Computed values

| Formula | Space group | Case | experiment | Functional | Remark | Result |
|---|---|---|---|---|---|---|
| SrO2 | Pnma | +1.6% biaxial strain in the (001) plane | unstrained SrO2 (tetragonal, I4/mmm): density 4.78 g/cm³ (298 K) | PBEsol | - | length of lattice vector a 8.312 Å; unit-cell edge length b 4.946 Å; cell length c 5.031 Å; theoretical density 3.842 g/cm3; average nearest-neighbor distance 1.820 Å; smallest first-neighbour distance of oxygen 1.487 Å |
| As2Ga3P | I-4m2, #119 | with the lattice vectors of In3PAs2 | - | r²SCAN | - | bulk modulus B 20 GPa |
| GeSi7 | Cm, #8 | (010) biaxial strain, ε = -1.6% | - | PBEsol | - | average volume per atom 20 Å³ per atom |
| C10H9NO2 | P21, #4 | at p = 4 GPa | - | r2SCAN+D3(BJ) | - | length of lattice vector a 7.186 Å; unit-cell edge length b 3.789 Å; cell length c 12.84 Å; theoretical density 1.674 g/cm3; average nearest-neighbor distance 1.146 Å; smallest first-neighbour distance of oxygen 1.209 Å |
| Ta3Ti2W3 | Immm, #71 | -1.6% [001] uniaxial strain | - | PET-MAD-S 1.6 (machine-learned potential) | - | average volume per atom 17 Å³ per atom |
| FeMn4Ni4Pt | P4/m, #83 | - | - | PBEsol | without LO-TO splitting | highest optical phonon frequency at Γ 288 cm⁻¹ |
| As2F2O6Ti | P-3m1, #164 | - | - | evGW0@r2SCAN | - | theoretical electronic band gap 5.4 eV |
| NpNi2 | R-3m | - | NpNi2 (Fd-3m): volume 14.90 Å³/atom (diffraction) | r²SCAN | - | average volume per atom 15 Å³ per atom |
| MgSSe2Zn2 | P3m1, #156 | - | - | HSE06 | - | theoretical electronic band gap 0.8 eV |
| CdPb2Te3 | I4/mmm, #139 | - | - | HSE06 | - | density of electronic states g(E) within roughly 0.2 eV on either side of the Fermi level 0.101 states/eV per atom; polycrystalline shear modulus in the Voigt-Reuss-Hill approximation 23.23 GPa; isotropic Young's modulus in the Voigt–Reuss–Hill (VRH) scheme 58.78 GPa; C11 67.70 GPa; C12 36.83 GPa; C13 15.49 GPa |
| Sb8Te3 | R-3m, #166 | - | - | MACE-MPA-0 (machine-learned potential) | doubtful: it includes the strain energy of another functional's geometry | E_form -0.1 eV/atom |
| HfN5Sc5 | C2/m, #12 | at p = 6 GPa | - | r²SCAN | - | average volume per atom 12 Å³ per atom |
| CdNi2Sc | Fm-3m, #225 | - | - | PBEsol | - | average volume per atom 15 Å³ per atom |
| Ag4In3 | I4/mmm, #139 | at p = 5 GPa | - | LDA | doubtful | density of electronic states g(E) within roughly 0.2 eV on either side of the Fermi level 0.258 states/eV per atom |
| Mn6NiBi2 | P-62m | - | - | r²SCAN | doubtful | net magnetization 0.0 μ_B/atom |
| PbSrTe4Zn2 | P2/m, #10 | - | - | SevenNet-l3i5 (machine-learned potential) | - | lowest zone-centre optic mode frequency (negative when imaginary) -86.80 cm⁻¹ |
| Mg4SSe2Te | C222 | - | - | r²SCAN | - | average volume per atom 27 Å³ per atom |
| NV8 | P42/mnm, #136 | - | - | PBEsol | - | length of lattice vector a 8.617 Å; cell length c 2.938 Å; theoretical density 6.417 g/cm3; average nearest-neighbor distance 2.181 Å |
| Bi2Ge2O7 | Fd-3m, #227 | +1.2% [001] uniaxial strain | - | HSE06 | - | theoretical electronic band gap 3.8 eV |
| CuMgRbTe2 | I-4m2, #119 | +1% [110] uniaxial strain | - | PBEsol | - | average volume per atom 29 Å³ per atom |
| GeO10Sc4Si | I-4m2, #119 | shear strain of +1.5% between the [110] and [001] directions | - | MGGAC | - | theoretical smallest valence-to-conduction band gap at the same k-point 3.713 eV |
| Mo3W3Si2 | R32 | +2% biaxial strain in the (0001) plane | - | HSEsol+SOC | - | density of electronic states g(E) within roughly 0.2 eV on either side of the Fermi level 0.337 states/eV per atom; ΔE vs. the undeformed cell 17.53 meV per atom; ⟨σ_∥⟩ (tension positive) 9.499 GPa |
| MoO4Zn | Cmcm, #63 | - | - | PET-OMat-S (machine-learned potential) | - | lowest zone-centre optic mode frequency (negative when imaginary) 94.47 cm⁻¹ |
| FeNi4SnZn2 | P4/mmm, #123 | with the lattice vectors of FeIr4Zn2Sn | - | r²SCAN | - | density of electronic states g(E) within roughly 0.2 eV on either side of the Fermi level 0.831 states/eV per atom; spin polarization near the Fermi level -52.34 %; maximum spin magnetic moment on a single atom 3.375 Bohr magnetons |
| AuPbBi | P3m1 | +2% biaxial strain in the (0001) plane, other dimensions held | - | r²SCAN | - | density of electronic states g(E) within roughly 0.2 eV on either side of the Fermi level 0.382 states/eV per atom; avg. Fermi velocity v_F 7.907 10⁵ m/s; ⟨σ_∥⟩ (tension positive) 1.046 GPa |
| TiPtGe | P21/m | - | - | PBEsol | - | average volume per atom 15 Å³ per atom |
| BiCa2LaO6 | C2/m, #12 | - | - | LDA | - | theoretical smallest valence-to-conduction band gap at the same k-point 1.731 eV |
| Ba4H10Sn | I4/m, #87 | - | - | r²SCAN | - | average volume per atom 19 Å³ per atom |
| Co4CuRu2 | R3m, #160 | - | - | r²SCAN | - | density of electronic states g(E) within roughly 0.2 eV on either side of the Fermi level 0.875 states/eV per atom; spin polarization near the Fermi level -27.24 %; maximum spin magnetic moment on a single atom 1.944 Bohr magnetons |
| BSbTe | R-3m, #166 | - | - | LDA | - | density of electronic states g(E) within roughly 0.2 eV on either side of the Fermi level 0.450 states/eV per atom |
| AlFe7 | I4/mmm, #139 | - | - | WC | - | density of electronic states g(E) within roughly 0.2 eV on either side of the Fermi level 1.037 states/eV per atom; spin polarization near the Fermi level 4.45 %; maximum spin magnetic moment on a single atom 2.282 Bohr magnetons |
| CaCu5-type Co5Y | - | uniaxial [11-20] strain of +2%, laterally clamped | unstrained Co5Y (P6/mmm): ordered moment 1.48 μB (for Co, 290 K, neutron powder diffraction) | PBEsol | - | density of electronic states g(E) within roughly 0.2 eV on either side of the Fermi level 1.594 states/eV per atom; spin polarization near the Fermi level -77.82 %; maximum spin magnetic moment on a single atom 1.490 Bohr magnetons; uniaxial tensile stress (negative in compression) 4.281 GPa |